Simulation summary

Q: What does PET-OMat-S (machine-learned potential) give for RuCoB (Fmmm)?
A: The bulk modulus is 258 GPa.

Q: What does r²SCAN+D3(BJ) give for Al4TeSe2S (P3m1) (constrained to the Ga4TeSe2S lattice)?
A: The bulk modulus is 36 GPa.

Task: estimate the PBEsol result for PbSi5C6 (P31m).
Answer: bulk modulus 198 GPa

Q: What does r2SCAN give for Sc2GaN3 (P4/mmm) (on the lattice of Sc2AlN3)?
A: The bulk modulus is 243 GPa.

Task: estimate the MACE-MPA-0 (machine-learned potential) result for Hf3Co3Ge2Si (P-6).
Answer: bulk modulus 174 GPa

Q: What does PBE+D3(BJ) give for Ag4ClI3 (P3m1)?
A: The bulk modulus is 20 GPa.

Q: What does PBEsol give for PdAu (Pm-3m)?
A: The bulk modulus is 185 GPa.

In experiments on NiAl (Pm-3m), the bulk modulus is 166 GPa.
Q: What does PBEsol give for B2 NiAl (Pm-3m)?
A: The bulk modulus is 174 GPa.

Task: estimate the LDA result for InGa3Te2Se2 (P3m1).
Answer: bulk modulus 30 GPa

Q: What does SevenNet-0 (machine-learned potential) give for PbGeO4 (Cmmm)?
A: The bulk modulus is 142 GPa.

Experimentally, Si (Fd-3m) has a bulk modulus of 98 GPa (cubic diamond, 298 K).
Task: estimate the LDA result for Si.
Answer: bulk modulus 96 GPa

Q: What does MACE-MPA-0 (machine-learned potential) give for Pb2HgB2O6 (R-3m)?
A: The bulk modulus is 88 GPa.

Q: What does MACE-MPA-0 (machine-learned potential) give for TiW2NbCo8 (R3m)?
A: The bulk modulus is 216 GPa.

Task: estimate the PBE result for HfTiN2 (P4/mmm).
Answer: bulk modulus 269 GPa

Task: estimate the PET-MAD-S 1.6+D3(BJ) (machine-learned potential) result for InGa2Sb3 (P3m1).
Answer: bulk modulus 48 GPa

Q: What does PET-OMat-S (machine-learned potential) give for Cu2CdZnO4 (Cm)?
A: The bulk modulus is 108 GPa.

Task: estimate the MACE-MPA-0 (machine-learned potential) result for ZrTiWN3 (P3m1).
Answer: bulk modulus 265 GPa

Task: estimate the PBEsol result for Ga3AsSb2 (P3m1).
Answer: bulk modulus 56 GPa

Q: What does PET-OMat-S (machine-learned potential) give for YAl4N5 (R-3m)?
A: The bulk modulus is 209 GPa.

Experimentally, Rh (Fm-3m) has a bulk modulus of 270 GPa (fcc).
Task: estimate the PBEsol result for Rh.
Answer: bulk modulus 297 GPa

Measurements on unstrained TiN (Fm-3m) find a bulk modulus of 282 GPa (powder, radial X-ray diffraction in a diamond-anvil cell at 54.7 degrees).
Q: What does PBEsol give for TiN (constrained to the GaN lattice)?
A: The bulk modulus is 286 GPa.

Task: estimate the MACE-MPA-0+D3(BJ) (machine-learned potential) result for ZrSSe (P3m1).
Answer: bulk modulus 35 GPa

Q: What does MACE-MPA-0 (machine-learned potential) give for LiAg (Pm-3m) (constrained to the LiPt lattice)?
A: The bulk modulus is 118 GPa.

Q: What does PBE give for AlIn2GaO6 (P-6m2)?
A: The bulk modulus is 175 GPa.

Task: estimate the MACE-MPA-0+D3(BJ) (machine-learned potential) result for Al4HfTiO10 (Amm2).
Answer: bulk modulus 181 GPa

Q: What does PET-OMat-S (machine-learned potential) give for Cr3CN2 (Immm)?
A: The bulk modulus is 175 GPa.

As measured, SnSe (alpha-SnSe, GeS type, orthorhombic Pnma) has a bulk modulus of 31.1 GPa (synchrotron powder XRD in DAC).
Task: estimate the r2SCAN result for NaCl-type SnSe.
Answer: bulk modulus 53 GPa

Measurements on MgF2 (tetragonal, P42/mnm) find a bulk modulus of 101.32 GPa.
Q: What does PBEsol give for fluorite-type MgF2?
A: The bulk modulus is 113 GPa.

Task: estimate the PET-OMat-S (machine-learned potential) result for PtCoCuAl (P4mm).
Answer: bulk modulus 166 GPa

Q: What does PBEsol give for ScInN2 (C2/m)?
A: The bulk modulus is 195 GPa.

In experiments on Ge (Fd-3m), the bulk modulus is 77.2 GPa (diamond, 298 K).
Q: What does LDA give for Ge?
A: The bulk modulus is 72 GPa.

Task: estimate the MACE-MPA-0 (machine-learned potential) result for Pd3Ta (I4/mmm) (constrained to the Pd3Cu lattice).
Answer: bulk modulus 314 GPa